{"formula": "FeS", "sg": "P4/nmm", "case": "2D sheet, 3 layers thick", "xc": "LDA", "remark": "doubtful", "electron work function [eV]": 5.1}
{"formula": "HfVO4", "sg": "Cmmm", "case": "(010) surface, 13.2 Å film", "xc": "r²SCAN+D3(BJ)", "electron work function [eV]": 5.3}
{"formula": "Ni2PtFe3(100) surface", "sg": "C2/m", "case": "t_film = 7.7 Å", "xc": "PBEsol", "electron work function [eV]": 4.3}
{"formula": "RuNbO4", "sg": "Cmmm", "case": "(010) surface, 9.9 Å film", "xc": "PBEsol", "electron work function [eV]": 5.0}
{"formula": "6R-TaSe2", "case": "2D sheet, 4 layers thick", "xc": "PBE+D3(BJ)", "remark": "doubtful", "electron work function [eV]": 5.4, "experimental value": "TaSe2 (P63/mmc): work function 5.5 eV (film, 4 layers, in-situ ultraviolet photoemission)"}
{"formula": "RuLi2Sb2(010) surface", "sg": "Cmcm", "case": "t_film = 7.0 Å", "xc": "LDA", "electron work function [eV]": 4.0}
{"formula": "GaNiPdAs(100) surface", "sg": "Pmn21", "case": "t_film = 5.2 Å", "xc": "r2SCAN", "electron work function [eV]": 4.6}
{"formula": "ZrTiSi2", "sg": "Pmc21", "case": "(010) surface, 5.1 Å film", "xc": "r2SCAN", "electron work function [eV]": 3.9}
{"formula": "rutile VO2(001) surface", "sg": "P42/mnm", "case": "t_film = 7.1 Å", "xc": "PBE", "electron work function [eV]": 4.8, "experimental value": "VO2 (P21/c): work function 4.81 eV"}
{"formula": "Sb4Se3Te3(010) surface", "sg": "C2/m", "case": "t_film = 6.2 Å", "xc": "rSCAN", "electron work function [eV]": 4.9}
{"formula": "HfTiN", "sg": "Cmmm", "case": "(010) surface, 15.0 Å film", "xc": "PBEsol", "electron work function [eV]": 3.6}
{"formula": "Sn2ZnNa6(010) surface", "sg": "C2/m", "case": "t_film = 8.1 Å", "xc": "PBE", "electron work function [eV]": 3.2}